| crystal | space group | case | theory | remark | result | experiment |
|---|---|---|---|---|---|---|
| cubic WO3 | Pm-3m, No. 221 | - | DFT (PBEsol) | without LO-TO splitting | highest phonon wavenumber at q = 0 (without LO–TO splitting) 576 cm^-1 | - |
| cubic ScN | - | - | DFT (PBEsol) | - | polycrystalline longitudinal elastic wave velocity vl 9.957 km/s; transverse sound velocity vt of the polycrystalline aggregate 6.151 km/s; Debye temperature ΘD from the average sound velocity 903.2 K | Debye temperature 721 K |
| beta-quartz SiO2 | - | under uniaxial strain of +1% in the [0001] direction, other dimensions fixed | vdW-DF2 | without LO-TO splitting | highest phonon wavenumber at q = 0 (without LO–TO splitting) 1115 cm^-1 | unstrained SiO2 (P42/mnm): highest zone-centre phonon 966.2 cm⁻¹ (Raman) |
| rhombohedral Cr2S3 | R-3, No. 148 | - | DFT-LDA | - | a 5.671 Å; cell length c 15.96 Å; density 4.488 g/cm^3; mean nearest-neighbour distance 2.303 Å | a = 5.937, c = 16.698 Å (β (hR10)), density 3.77 g/cm³ (rhombohedral) |
| cubic perovskite BaTiO3 | - | - | hybrid DFT (HSE06) | - | theoretical energy band gap 3.20 eV | band gap 3.41 eV (thermal gap from high-temperature equilibrium conductivity (above 600 C), conductivity minimum vs PO2) |
| orthorhombic NiCoN2Cl2 | Amm2, No. 38 | fixed NiZnN2Cl2 cell | DFT (r2SCAN) | - | net spin moment 0.38 μB/atom | - |
| HfZrGe2O8 | I-4m2 | - | DFT-LDA | - | electron effective mass m* 0.51 m₀ | - |
| tetragonal ordered ZnS0.5Te0.5 | P-4m2, No. 115 | under biaxial strain of -1% in the (001) plane | DFT (PBE) | - | εzz (z normal to the (001) plane) 1.126 % | - |
| GeSiN2O | Cm | -2.4% uniaxial strain along [001] | DFT (PBEsol) | - | theoretical energy band gap 3.64 eV | - |
| tetragonal CaCdHg6S8 | P-42m, No. 111 | - | DFT-LDA | - | mean atomic volume 25.3 Å^3/atom | - |
| CuAu-I Al0.5Ga0.5As | - | - | HSE06@PBE | - | theoretical energy band gap 1.57 eV | - |
| Sc2CdS4 thiospinel | - | - | hybrid DFT (HSE06) | - | theoretical energy band gap 2.00 eV | optical gap 2.3 eV (spinel, optical absorption) |